hexagonal Ti3Pb (P63/mmc), ε_biaxial = +1.2%, strain plane (0001) | DFT (PBE) | average DOS within approximately ±0.4 eV of the Fermi level: 1.281 states/eV per atom
rhombohedral Ca3La3Pb2 (R-3m) | r2SCAN+SOC | average DOS within approximately ±0.4 eV of the Fermi level: 0.765 states/eV per atom
monoclinic ordered In0.75Ga0.25P0.5As0.5(010) surface (Cm), 6.2 Å slab | MS2 (remark: doubtful: it includes the strain energy of another functional's geometry) | surface energy γ: 0.7 J/m2
orthorhombic Si2GeN4 (Imma), neutral silicon vacancy (VSi) (6-fold site), 28-site supercell | DFT (PBE) | average nearest-neighbor outward relaxation at the defect site: 0.372 angstrom | maximum host-atom displacement Δr_max: 0.611 angstrom
monoclinic ordered GeS0.5Te0.5(010) surface (Cm), 9.9 Å slab | HSE06@PBE | electron affinity χ: 4.0 eV
rhombohedral ordered ZnS0.6Se0.4(11-20) surface (R3m), 7.7 Å slab | DFT (PBEsol) | ionization potential (IP): 5.9 eV
mackinawite (FeS) (P4/nmm), two-dimensional crystal, 1L | r2SCAN+rVV10 | vacuum work function: 5.0 eV
orthorhombic CoFe(001) surface (Imma), 15.9 Å slab | DFT (PBEsol) | vacuum work function: 5.0 eV
L12 Ag3Au (Pm-3m) | PET-MAD-S 1.6 (machine-learned potential) | bulk modulus B: 95 GPa
KO3Cl phase II | r2SCAN+D3(BJ)-ATM | cell volume per atom: 16 Å3/atom; vs expt.: KO3Cl (P21/m): volume = 17.05 Å³/atom (diffraction)
Ag, slab cut parallel to the (001) plane, ca. 10 Å thick | WC | average DOS within approximately ±0.2 eV of the Fermi level: 0.259 states/eV per atom
Nb2TaMoS4Se4, two-dimensional crystal | DFT (PBE) | vacuum work function: 5.7 eV